Calculated properties

compound; symmetry; case; method; result; measured
ordered BaSn₀.₂₅Ge₀.₇₅O₃; P1; +1% biaxial strain in the (001) plane; hybrid DFT (HSE06); "computed minimum direct band gap 4.769 eV; E(ε) − E(0) 0.738 meV/atom; mean in-plane stress σ_∥ (positive = tensile) 0.909 GPa"; -
ordered Sn₁.₅Ge₁.₅Cl₈; P1; +1.5% uniaxial strain along [100]; hybrid DFT (HSE06); "computed minimum direct band gap 2.460 eV; harmonic average of the effective mass of holes over crystal directions 1.115 mₑ"; -
SrCuSCl; P4/nmm; -; WC; computed minimum direct band gap 0.889 eV; -
ordered Ba₀.₅Ca₀.₅AgAs; P3̄m1; +0.75% uniaxial strain along [11-20]; evGW0@r²SCAN; computed minimum direct band gap 0.298 eV; -
AlB₄N₅; I4̄; +3% uniaxial strain along [001]; DD-r²SCANH; computed minimum direct band gap 6.588 eV; -
CsKZnPb; Ama2; -; B1WC; computed minimum direct band gap 1.157 eV; -
cooperite (PtS); -; +1.5% biaxial strain in the (001) plane; HSE06@PBE; computed minimum direct band gap 1.600 eV; unstrained PtS (P42/mmc): optical gap 0.8 eV (298 K)
ordered Cs₀.₅K₀.₅CuC₂; P4/mmm; +1% biaxial strain in the (001) plane; hybrid DFT (HSE06); computed minimum direct band gap 3.135 eV; -
anatase TiO₂; I4₁/amd; -2% biaxial strain in the (001) plane; GW (G0W0 from PBE); computed minimum direct band gap 4.149 eV; unstrained TiO2 (anatase, I41/amd): smallest direct gap 3.5 eV
MnZrO₃; R3c; -; hybrid DFT (HSE06); "computed minimum direct band gap 4.615 eV; largest on-site spin moment 4.528 Bohr magnetons"; -
TlZnSbBr₆; P312; on the lattice of TlCdSbBr6; DD-r²SCANH; computed minimum direct band gap 4.011 eV; -
ordered Sn₁.₅Si₁.₅N₄; C2; +1% uniaxial strain along [001]; GW (G0W0 from r²SCAN); computed minimum direct band gap 3.028 eV; -
C7H10O5; P1; at 3 GPa; revPBE0; computed minimum direct band gap 7.430 eV; -
Na₂YScTe₄; P2/m; -; B1WC; computed minimum direct band gap 1.625 eV; -
SbInO₃; Pnma; +2.4% shear strain between [010] and [001]; DFT (r2SCAN); computed minimum direct band gap 2.348 eV; -
BaCd₂P₂; P3̄m1; -1.5% biaxial strain in the (11-20) plane; HSE06@PBE; computed minimum direct band gap 1.437 eV; unstrained BaCd2P2 (P-3m1): band gap 1.46 eV (powder, photoluminescence)